When Sr2RuSnO6 (I4/m, tetragonal) is calculated with LAK, the net magnetic moment μ is 0.2 Bohr magnetons per atom.
When AgZn3SbO6 (R-3c, rhombohedral) is calculated with GGA-PBE (remark: doubtful: it includes the strain energy of another functional's geometry), the formation energy from the elements is -0.9 eV atom⁻¹.
We ran HSE06@PBE on Ga6AlN7 (C2/m, monoclinic) ((100) plane strained biaxially by +1%, remaining dimensions unchanged) and found that its calculated bandgap is 1.6 eV.
We ran BLYP on ScInN2 (R-3m, rhombohedral) and found that its reciprocal of the direction-averaged inverse hole effective mass is 0.432 m₀.
We ran GGA-PBE on InGaPAs (R3m, rhombohedral) and found that its volume is 25 A^3/atom.
We ran PET-OMat-S (machine-learned potential) on BaPbZr2O6 (Amm2) (+1.2% biaxial strain in the (001) plane) and found that its volume is 15 A^3/atom.
We ran GGA-PBE on ScGa2AlS6 (Cm) (at 3 GPa) (remark: doubtful) and found that its reciprocal of the direction-averaged inverse hole effective mass is 0.844 m₀.
We ran GGA-PBEsol on MgZn7O8 (P3m1) (-3% biaxial strain in the (0001) plane) (remark: doubtful) and found that its strain-induced change in total energy is 15.19 meV per atom.
When ScAlO3 perovskite (Pnma) (+1.5% uniaxial strain along [001]) is calculated with rigid-ion Morse (force field), the strain-induced change in total energy is 2.225 meV per atom and the uniaxial stress (tension positive) is 5.014 GPa.
We ran WC on PdPtSi2 (P21/m, monoclinic) (fixed PdNiSi2 cell) and found that its near-Fermi-level density of states (DOS, window half-width ≈ 0.2 eV) is 0.261 states/eV per atom.
When ideal beta-cristobalite GeO2 is calculated with GGA-PBE, the crystallographic density Dx is 2.719 g cm⁻³, the average distance from each atom to its closest neighbor is 1.731 angstrom, the a is 7.996 angstrom and the mean bond length between the Ge site and its 4 nearest neighbours is 1.731 angstrom. Measurements on GeO2 (tetragonal, P42/mnm) find a density of 6.3 g/cm³.
We ran r2SCAN+rVV10 on BaPb3Al2Bi2O12 (I4mm, tetragonal) and found that its volume is 13 A^3/atom.
We ran GGA-PBEsol on Co3NiGe2Si2 (Pm, monoclinic) and found that its mean bond length between the Co site and its 10 nearest neighbours is 2.506 angstrom.
We ran DFT-LDA on Na4Mg2SeS3 (Fmm2, orthorhombic) and found that its volume is 25 A^3/atom.
We ran GGA-PBE on Sn2Si5 (Imma) and found that its volume is 24 A^3/atom.
We ran GGA-PBE on Er5Pr3Ni2Sn2 (F-43m, cubic) and found that its a is 13.68 angstrom.
When MgCdAlGa3Se8 (R3m, rhombohedral) is calculated with MACE-MPA-0 (machine-learned potential), the formation energy from the elements is -0.6 eV atom⁻¹.
When hexagonal ZnS (ε_[1-100] = -1.5%, uniaxial) is calculated with DFT-LDA, the reciprocal of the direction-averaged inverse hole effective mass is 0.468 m₀, the strain-induced change in total energy is 1.159 meV per atom and the uniaxial stress (tension positive) is -1.306 GPa. Experiment gives unstrained ZnS (P63mc) a hole mass of 1.4 m_e (along c, top).
When CdHgS2 (P-4m2, tetragonal) is calculated with PET-OMat-S (machine-learned potential), the bulk modulus K is 51 GPa.
When CoAuGa3 (P3m1, trigonal) is calculated with MACE-MPA-0 (machine-learned potential), the second-order elastic constant C44 is 41.76 GPa.
When Sc2Co2N3Cl3 (P-6m2, hexagonal) is calculated with HSEsol (remark: not the ground state), the maximum atom-resolved spin moment is 2.489 Bohr magnetons.
When Sr3ZrSn2O9 (P-3m1, trigonal) is calculated with AM05, the reciprocal of the direction-averaged inverse hole effective mass is 1.151 m₀.
When SnGe (P3m1, trigonal) (+1.2% equibiaxial strain in (0001)) is calculated with PET-OMat-S (machine-learned potential), the strain-induced change in total energy is 2.681 meV per atom and the avg. in-plane stress (+ = tension) is 1.141 GPa.
When SiGe5Sb8 (Pm, monoclinic) is calculated with r²SCAN, the crystallographic density Dx is 5.173 g cm⁻³, the average distance from each atom to its closest neighbor is 2.648 angstrom, the a is 10.96 angstrom, the lattice constant b is 4.053 angstrom, the cell length c is 11.16 angstrom and the interaxial angle β in the conventional cell is 117.8 degrees.
When SnGe3Si2N8 (Pm, monoclinic) (ε_[100] = +0.75%, uniaxial) is calculated with GGA-PBE, the a is 8.073 angstrom, the lattice constant b is 3.100 angstrom, the cell length c is 8.132 angstrom, the crystallographic density Dx is 4.739 g cm⁻³, the average distance from each atom to its closest neighbor is 1.813 angstrom and the shortest N–neighbor distance in the first coordination shell is 1.754 angstrom.
When O3-NaNiO2 (R-3m) is calculated with GGA-PBE, the calculated bandgap is 0.0 eV.
When AuCuSn8 (C222, orthorhombic) is calculated with GGA-PBEsol, the near-Fermi-level density of states (DOS, window half-width ≈ 0.2 eV) is 0.446 states/eV per atom.
We ran MACE-MPA-0 (machine-learned potential) on CaAg (Cmcm, orthorhombic) and found that its volume is 27 A^3/atom. In the lab, CaAg (Cmcm) shows a volume of 27.05 Å³/atom (diffraction).
When t-Te (-1.5% equibiaxial strain in (0001)) is calculated with vdW-DF2 (remark: doubtful: it relaxed to a cell whose proportions differ from the given one's by over 8%; without LO-TO splitting), the top zone-centre optical mode is 123 cm⁻¹. When unstrained Te (hexagonal (trigonal) tellurium, P3121) is measured, the highest zone-centre phonon is 141.1 cm⁻¹ (Raman).
We ran GGA-PBE on GeAl2HfO6 (P4/mmm) and found that its volume is 10 A^3/atom.
When Co5Pd (Amm2, orthorhombic) is calculated with AM05, the net magnetic moment μ is 1.4 Bohr magnetons per atom.
We ran GW (G0W0 from PBE) on AgNO3 (R3m, rhombohedral) (fixed KNO3 cell) and found that its calculated Eg (direct) is 4.502 eV.